[HSE06] UZrSe₄ in C2/m: calculated least direct gap = 1.45 eV
[r2SCAN+U] Sr₂MnO₄ in P2₁/c: calculated least direct gap = 1.09 eV
[HSE06] Ag₂FeBr₄ in I4̄2m: calculated least direct gap = 3.18 eV
[HSE06] CdC2O4 in P21/c: calculated least direct gap = 5.21 eV, calculated band gap with spin-orbit coupling = 5.12 eV
[HSE06] Ca₃Fe₂TiO₈ in P2₁: calculated least direct gap = 3.55 eV
[HSE06] TaH₆C₂O₂Br₃ in P1̄: calculated least direct gap = 3.63 eV, calculated band gap with spin-orbit coupling = 3.51 eV, calculated least direct gap with spin-orbit coupling = 3.57 eV
[HSE06] CaUGe₂O₇ in C2: calculated least direct gap = 3.30 eV
[HSE06] RbCaMnBr5 in C2/c: calculated least direct gap = 5.22 eV
[GW (G0W0@r2SCAN)] ordered Cd₀.₂Zn₀.₈S in P3m1: calculated least direct gap = 2.84 eV, quasiparticle weight at valence top = 0.78, quasiparticle weight at conduction bottom = 0.81, calculated band gap with spin-orbit coupling = 2.82 eV, calculated least direct gap with spin-orbit coupling = 2.82 eV; vs measured: Cd0.2Zn0.8S (alloy, F-43m): band gap 3.25 eV (film, 190 nm, optical absorption)
[HSE06] Sr₂MgZrS₅ in Cmc2₁: calculated least direct gap = 2.15 eV, calculated band gap with spin-orbit coupling = 2.07 eV
[HSE06] Tl₅BrF₄ in C2/m: calculated least direct gap = 2.71 eV, calculated band gap with spin-orbit coupling = 2.27 eV, calculated least direct gap with spin-orbit coupling = 2.53 eV
[r2SCAN+rVV10] Fr₂RbTaTe₄ in I4̄2m: calculated least direct gap = 1.69 eV, calculated band gap with spin-orbit coupling = 1.55 eV, calculated least direct gap with spin-orbit coupling = 1.55 eV
[HSE06] Co2Ti3Nb(PO4)6 in R3: calculated least direct gap = 1.50 eV
[HSE06] β′-As₂Te₃: calculated least direct gap = 0.66 eV; vs measured: As2Te3 (monoclinic, C2/m): band gap 1.0 eV (0 K)
[HSE06] B1 RbCl: calculated least direct gap = 6.35 eV, calculated band gap with spin-orbit coupling = 6.31 eV; vs measured: band gap 8.2 eV (rocksalt, 80 K, direct, Γ15(3/2)-Γ1 interband threshold, optical absorption), band gap 8.5 eV (NaCl structure)
[HSE06] CuNpI₆ in C2/m: calculated least direct gap = 1.33 eV
[HSE06] Cs₂NiFe(CN)₆ in Fm3̄m: calculated least direct gap = 5.30 eV
[r2SCAN] Sr₂N₂Br in C2/c: calculated least direct gap = 0.38 eV
[HSE06] Cs₂SrU₃S₈ in R3m: calculated least direct gap = 2.57 eV
[r2SCAN+rVV10] KAuBr₂ in R3̄m: calculated least direct gap = 3.83 eV, calculated band gap with spin-orbit coupling = 3.17 eV
[HSE06] AuBrF₆ in P2₁: calculated least direct gap = 3.93 eV, calculated band gap with spin-orbit coupling = 3.94 eV, calculated least direct gap with spin-orbit coupling = 3.97 eV
[r2SCAN+rVV10] CH₆CaN₂O₁₀Re₂ in P1̄: calculated least direct gap = 3.80 eV, calculated band gap with spin-orbit coupling = 3.74 eV
[HSE06] RuBrCl₆ in C2/c: calculated least direct gap = 1.51 eV
[HSE06] Sr2MgP2 in Cmc21: calculated least direct gap = 2.22 eV, calculated band gap with spin-orbit coupling = 1.96 eV